Computed values

Compound & Space group & System & Functional & Result & experimental value \\
\hline
phenacite (Be$_2$SiO$_4$) & - & - & r2SCANh & formation energy -3.04 eV/atom & formation enthalpy -2143.1 kJ/mol (phenakite, 298 K) \\
CeSn$_3$ & Pm$\bar{3}$m & - & HSE06 & net magnetic moment 0.26 μB/atom & - \\
La$_3$LuSe$_6$ & Pnnm & - & r2SCANh & lattice constant a 14.755 Å; lattice constant b 17.754 Å; lattice constant c 4.182 Å & a = 14.62, b = 17.574, c = 4.154 Å (single crystal, 193 K, single-crystal X-ray diffraction, on the paper's own axes) \\
Tl$_3$AsSe$_3$ & R3m & - & HSE06, corrected for spin-orbit coupling & formation energy -0.29 eV/atom & - \\
Cs2Ag2TiS4 & P42/mcm & - & HSE06+D3 & volume 26.2 Å³/atom & volume 27.35 Å³/atom (153 K, diffraction) \\
CsCl-type GdRh & - & - & AM05 & formation energy -0.71 eV/atom & formation enthalpy -140 kJ/mol (298 K, high temperature calorimetry) \\
Nb$_2$SnC MAX phase & - & - & r2SCAN+rVV10 & cohesive energy 6.70 eV per atom & - \\
zinc-blende GaP & F-43m & on the r2SCAN structure & LAK & computed least direct gap 2.91 eV & smallest direct gap 2.88 eV (0 K, optical absorption) \\
Ni$_2$SiO$_4$ spinel & - & - & revPBE & lattice constant a 8.179 Å & a = 8.045 Å (spinel) \\
monoclinic Cu$_2$GeS$_3$ & Cc & r2SCAN-optimized structure & LAK & computed least direct gap 0.63 eV & band gap 1.65 eV (powder, 295 K, quantum-efficiency edge) \\
fluorite-type LuH$_2$ & - & - & r2SCAN+D3 & formation energy -0.80 eV/atom & formation enthalpy -208 kJ/mol \\
delafossite AgInO$_2$ & - & r2SCAN-optimized structure & HSE06 & computed band gap 1.61 eV & band gap 1.9 eV (α, delafossite) \\